Calculated properties

Crystal	Space group	Method	Remark	Formation energy [eV/atom]	experiment
Hg6SSe4Te	P3m1	PET-MAD-S 1.6 (machine-learned potential)	-	-0.23	-
SnF3	Fm-3m, #225	SCAN+rVV10	-	-2.54	-
Mg2LaZn2	I4/mmm	TM	-	-0.19	-
La2PSe	P4/mmm, #123	HSE	doubtful: it includes the strain energy of another functional's geometry	-2.06	-
ordered AuInTe1.5Se0.5	P1, #1	DFT-LDA	doubtful: it includes the strain energy of another functional's geometry	-0.12	-
Ba2Sc2O5	C2/m, #12	HSE	-	-3.22	-
AgAsSe	Pnma, #62	r²SCAN	-	-0.09	-
Fe2Co3Pt	P4mm	r²SCAN+rVV10	-	-0.12	-
Na2CuAsTe4	I-42m, #121	r²SCAN	-	-0.30	-
Rb2MgH4	I4/mmm, #139	r²SCAN	-	-0.33	-
Ta2VGeSi5	C2, #5	DFT-LDA	doubtful: it includes the strain energy of another functional's geometry	-0.49	-
KTiF2Cl2	P4/mmm	GGA-PBEsol	-	-2.54	-
BaCu4P2	R-3m, #166	GGA-PBEsol	-	-0.42	-
Mo3As2P	R32, #155	DFT-LDA	-	-0.45	-
AlSiTe3	P-31m, #162	DFT-LDA	-	-0.27	-
PtGeSe2Te2	P-1	optB88-vdW	doubtful: it includes the strain energy of another functional's geometry	-0.22	-
CsRbHgGeSe4	I-4	r²SCAN	-	-0.82	-
ZrNbAlC	P63mc	SCAN+rVV10	doubtful: it includes the strain energy of another functional's geometry	-0.70	-
Sn2CGe	R3m	GGA-PBEsol	-	0.64	-
Ag2CdGeS4	I-42m, #121	r²SCAN+D3(BJ)	doubtful: it includes the strain energy of another functional's geometry	-0.46	-
epsilon-dititanium nitride	P42/mnm, #136	HSE	-	-1.43	formation enthalpy = -397.4 kJ/mol (handbook value quoted as experimental)
Ga3AsS2	Immm, #71	DFT-LDA	doubtful: it includes the strain energy of another functional's geometry	-0.41	-
BaSr2S3	P-3m1, #164	GGA-PBEsol	-	-2.17	-
La5Ta2O12	C2/m, #12	SevenNet-l3i5 (machine-learned potential)	-	-3.31	-